When CaCl2-type PtO₂ (under biaxial strain of +1.2% in the (001) plane) is calculated with GGA-PBE, the frequency of the lowest Γ-point optical mode (negative values denote imaginary frequencies) is 166.9 1/cm. When PtCoFe₆ (P4/mmm) is calculated with r²SCAN, the net magnetic moment μ is 2.49 Bohr magnetons per atom. We ran PET-MAD-S 1.6 (machine-learned potential) on Mo₂WTaN₄ (Pmm2) and found that its average volume per atom is 10.3 Å³ per atom. We ran HSE on InCuC₂O₆ (R3̄) (at a pressure of 1.5 GPa) and found that its calculated lowest direct bandgap is 2.110 eV. We ran GGA-PBEsol on In₃Cd₂RhCe (P4̄m2) and found that its unit-cell edge length a is 4.600 Å, its c-axis lattice parameter is 7.436 Å, its theoretical density is 8.573 g/cc, its mean nearest-neighbour (NN) spacing is 2.854 Å, its d_min(Rh–first shell) is 2.701 Å and its longest Rh bond length in the first coordination shell is 2.750 Å. We ran GGA-PBEsol on YAgO₂ (R3̄m) and found that its frequency of the lowest Γ-point optical mode (negative values denote imaginary frequencies) is 44.91 1/cm. When Sn₂TiS₆ (P3̄m1) is calculated with optB88-vdW, the direction-averaged hole mass mh (harmonic mean) is 0.907 m₀. We ran PET-OMat-S (machine-learned potential) on MoW₂Si₆ (C2/m) and found that its K0 is 211 GPa. We ran SevenNet-l3i5 (machine-learned potential) on SiGe (P63/mmc) and found that its average volume per atom is 18.0 Å³ per atom. As measured, MgSiO3 (R-3) has a volume of 8.75 Å³/atom (diffraction). When akimotoite (MgSiO₃) (R3̄) is calculated with GGA-PBE, the average volume per atom is 9.1 Å³ per atom. As measured, unstrained TiHfO4 (Pbcn) has a density of 7.21 g/cm³. We ran GGA-PBEsol on TiHfO₄ (I4₁md) (under biaxial strain of +0.75% in the (001) plane) and found that its unit-cell edge length a is 6.732 Å, its c-axis lattice parameter is 6.136 Å, its theoretical density is 6.935 g/cc, its mean nearest-neighbour (NN) spacing is 1.971 Å, its d_min(Ti–first shell) is 1.943 Å and its longest Ti bond length in the first coordination shell is 2.046 Å. We ran PET-OMat-S (machine-learned potential) on GeSi₂ (P3m1) (-3% [0001] uniaxial strain) and found that its frequency of the lowest Γ-point optical mode (negative values denote imaginary frequencies) is 69.77 1/cm.